Task: estimate the r²SCAN result for ZrN in P63/mmc (under uniaxial strain of -3% in the [1-100] direction, other dimensions fixed) (remark: without LO-TO splitting).
Answer: highest-frequency Γ mode without LO–TO splitting 639 cm-1

Task: estimate the r²SCAN result for LaFeO3 in Pm-3m (at 20 gigapascals).
Answer: electronic density of states near the Fermi level (within about 0.2 eV) 0.369 states/eV per atom, spin polarization near the Fermi level -51.96 % and highest spin moment of any atom 2.830 μB
Experiment gives LaFeO3 (orthorhombic perovskite, Pnma) at ambient pressure an ordered moment of 3.9 μB (for Fe).

Task: estimate the DFT-LDA result for CoAg in P3m1 (↑↓↑↓ spin stacking of (11-20) planes).
Answer: electronic density of states near the Fermi level (within about 0.2 eV) 1.416 states/eV per atom and highest spin moment of any atom 1.241 μB

Task: estimate the DFT-LDA result for rock-salt RbCl in Fm-3m.
Answer: reciprocal of the direction-averaged inverse hole effective mass 1.369 m0

Task: estimate the GGA-PBE result for Sc3InN4 in Cmmm ((001)-plane biaxial strain: +2.4%).
Answer: volume 12.4 A^3/atom

Q: What does GGA-PBE give for CaMnS2 in I41/amd?
A: The modulus of rigidity (Hill average) is 35.64 GPa, the modulus of elasticity (Hill average) is 90.66 GPa, the Poisson's ratio (Voigt–Reuss–Hill average) is 0.272, the v_L (polycrystal) is 5.885 km/s and the polycrystalline shear wave velocity is 3.294 km/s.

Task: estimate the HSE result for In2GaAs3 in I-4m2.
Answer: calculated electronic band gap 0.34 eV

Task: estimate the PET-OMat-S (machine-learned potential) result for Cs2AuGaCl6 in Pmn21 (at 4 GPa).
Answer: volume 26.1 A^3/atom

Task: estimate the PBE+D3 result for PbCd4S4Se in I-4m2 (remark: doubtful: it includes the strain energy of another functional's geometry).
Answer: formation energy per atom -0.64 eV atom⁻¹

Task: estimate the r²SCAN result for beta-Si3N4 in P63/m (at 7.5 gigapascals).
Answer: volume 10.1 A^3/atom
Measurements on Si3N4 (P63/m) at ambient pressure find a volume of 10.42 Å³/atom (diffraction).

Task: estimate the GGA-PBE result for Mn2PI in R-3m.
Answer: formation energy per atom -0.23 eV atom⁻¹

Task: estimate the PET-OMat-S (machine-learned potential) result for a nanosheet of InSe (isotropic in-plane strain of +1%).
Answer: min. optical phonon freq. at Γ (imag. as negative) 34.67 cm-1